First-principles data

Boltzmann equation in PET-MAD, on a structure that the potential relaxed and DFT didn't run on perovskite KTaO3, temperature: 300 finished: κ_C/(κ_P + κ_C) at 300 K (phonon BTE, ML potential) = 10.76 %, relative weight of the four-phonon channel in the scattering of phonons that carry heat, from MLIP-based Boltzmann transport at 300 K = 29.0 %, phonon mean free path at 50% cumulative lattice thermal conductivity at 300 K (BTE, machine-learning potential) = 2.8 nm, lattice thermal conductivity along the a axis at 300 K from the Boltzmann transport equation with a machine learning interatomic potential = 5.47 W m-1 K-1, lattice contribution to the thermal conductivity along b at 300 K (Boltzmann transport, ML interatomic potential) = 5.47 W m-1 K-1, lattice thermal conductivity κ_L in the c direction at 300 K from the phonon BTE with a machine learning interatomic potential = 5.47 W m-1 K-1; vs lab value: thermal conductivity 13.1 W/(m K) (300 K)
r2SCAN run on Ti4PbC3 in P63/mmc finished: magnetic moment = 0.00 Bohr magnetons per atom
r²SCAN+rVV10 run on RaMnS2 in Cmcm, (110) surface, no spin finished: specific surface energy = 0.86 J m⁻²
r²SCAN+rVV10 run on As2TeSe2 in C2/m finished: atomic volume = 26.1 Å^3/atom
r²SCAN+U run on Sr3FeMoO7 in I4mm finished: modulus of rigidity (G) = 66 GPa, elastic modulus (E) = 169 GPa
r2SCAN run on La4O4SeS2 in Amm2 finished: ρ_calc = 5.60 g/cc, ΔE vs. competing phases = 2 meV per atom, cohesion energy = 6.37 eV atom⁻¹
r2SCAN run on Lu2Mo4O15 in P2_1/c, (100) slab (remark: may be polar) finished: specific surface energy = 0.83 J m⁻²
Boltzmann equation in r²SCAN+rVV10 run on ordered Mg0.5Hg0.5Te0.5Se0.5 in R3m finished: coherence fraction κ_C/(κ_P + κ_C) at 300 K from r2SCAN BTE calculations = 5.63 %, lattice thermal conductivity anisotropy κ_max/κ_min at 300 K (dispersion-corrected r2SCAN) = 2.13, vdW-corrected r2SCAN phonon thermal conductivity κ_ph in the direction of poorest heat conduction at 300 K = 0.91 W m-1 K-1, r2SCAN+vdW average phonon linewidth-to-frequency ratio at 300 K = 6.9 %, orientation-averaged phonon thermal conductivity at 300 K from r²SCAN Boltzmann transport calculations = 1.59 W m-1 K-1
PBEsol, with HSE06's band energies run on ilmenite NaNbO3 finished: acoustic-phonon share of the inverse hole mobility 1/μ_h (nearest 5%) = 5 %, momentum scattering time of holes = 4 fs, mobility of holes in the c direction for tetragonal, trigonal or hexagonal symmetry = 1 cm² V⁻¹ s⁻¹, hole mobility μ_h along the most favorable axis, calculated with full matrix elements = 3 cm² V⁻¹ s⁻¹, p-type Seebeck coefficient magnitude predicted by that model for 10¹⁸ carriers/cm³ = 780 uV/K, density of states effective mass m*_d of holes from HSE06 bands = 14.83 m_0
r2SCAN run on Ti3SnO8 in P2/m finished: atomic volume = 10.8 Å^3/atom
r2SCAN run on LiMg3Zn in Cmcm finished: ρ_calc = 2.59 g/cc, ΔE vs. competing phases = 15 meV per atom, cohesion energy = 1.74 eV atom⁻¹, DOS(E_F) = 0.23 per eV per atom
HSE06 run on BiCu3Se4 in Cm finished: formation energy = -0.25 eV atom⁻¹
r²SCAN+rVV10 run on In2ZrSe3 in P2_1/m finished: atomic volume = 27.2 Å^3/atom
r²SCAN+rVV10 run on Ga2SiS in I-42d finished: ρ_calc = 3.89 g/cc, ΔE vs. competing phases = 56 meV per atom, cohesion energy = 3.82 eV atom⁻¹
r2SCAN run on Y2SeS2 in Pnma finished: ρ_calc = 4.69 g/cc, ΔE vs. competing phases = 36 meV per atom, cohesion energy = 5.64 eV atom⁻¹
HSE06 run on Na2SO3 in P-3 finished: atomic volume = 13.3 Å^3/atom; vs lab value: volume 13.10 Å³/atom (diffraction)
r²SCAN+rVV10 run on Rb3Tl7Bi4 in C2/m finished: modulus of rigidity (G) = 9 GPa, elastic modulus (E) = 24 GPa
r2SCAN run on ordered InAs0.25P0.75 in Amm2 finished: ρ_calc = 4.93 g/cc, ΔE vs. competing phases = 5 meV per atom, cohesion energy = 3.20 eV atom⁻¹
HSE06 run on MgFeGaO4 in Imma finished: calculated energy band gap = 3.64 eV
r2SCAN run on Y2PtSi in Amm2 finished: magnetic moment = 0.00 Bohr magnetons per atom
r2SCAN run on NbRhSi in Pnma finished: bulk modulus = 239 GPa
r2SCAN run on scheelite HfGeO4 finished: maximum directional lattice thermal conductivity at 300 K from the Boltzmann transport equation with r2SCAN = 13.82 W m-1 K-1, r2SCAN gain in phonon thermal conductivity at 300 K with all elements monoisotopic = 0.98 %
r2SCAN run on K2MgSiTe4 in I-42m finished: conduction-band effective mass = 0.44 m_0
r2SCAN run on Sr2Zn6Si3 in P-62m finished: atomic volume = 19.2 Å^3/atom
r²SCAN+rVV10 run on Ge3SbTe6 in P2_1/m, (10-2) slab (remark: perhaps lowered by a distortion) finished: specific surface energy = 0.24 J m⁻²
strained cells' levels (r²SCAN, without spin-orbit coupling) run on Zn2GaO2N in Cmc2_1 finished: hole deformation potential Ξ_h = 1.4 eV
r²SCAN+rVV10 run on BaAs2S4 in P1 finished: magnetic moment = 0.00 Bohr magnetons per atom
r2SCAN run on RbY(SeO3)2 in Pnma, (102) surface finished: specific surface energy = 0.39 J m⁻²
r2SCAN run on Ru6Ga5Ge in P-3m1 finished: bulk modulus = 226 GPa
Boltzmann equation in r²SCAN run on ZrVO4 in P2/c finished: coherence fraction κ_C/(κ_P + κ_C) at 300 K from r2SCAN BTE calculations = 5.76 %, mean relative phonon linewidth at 300 K (BTE, r2SCAN) = 1.79 %
r2SCAN run on IrWO6 in P2_1/c finished: smallest principal value of ħω_p = 0.14 eV, middle principal plasma frequency normalised by the highest = 0.97, total solar absorptance of a smooth, flat surface = 58 %, visible light transmission (VLT) at 10 nm film thickness = 53 %, localised surface plasmon Q factor (−ε_1/ε_2) for 633 nm light = 0.00, reflectance (633 nm) = 23 %
r²SCAN+rVV10 run on Cs2HfS3 in Cmcm finished: κ_lat along the a axis at 300 K from the phonon Boltzmann equation in r2SCAN = 0.45 W m-1 K-1, component of the lattice thermal conductivity tensor along b at 300 K (DFT-r2SCAN, BTE) = 0.55 W m-1 K-1, κ_ph ∥ c (300 K, BTE, r2SCAN) = 1.24 W m-1 K-1, κ-weighted median phonon MFP (r2SCAN, BTE, 300 K) = 4.4 nm, average lattice thermal conductivity κ_L at 300 K without isotope scattering (Boltzmann transport equation, r2SCAN) = 0.76 W m-1 K-1, four-phonon scattering rate of heat-carrying phonons normalized to their total rate at 300 K (Boltzmann equation, r2SCAN functional) = 19.9 %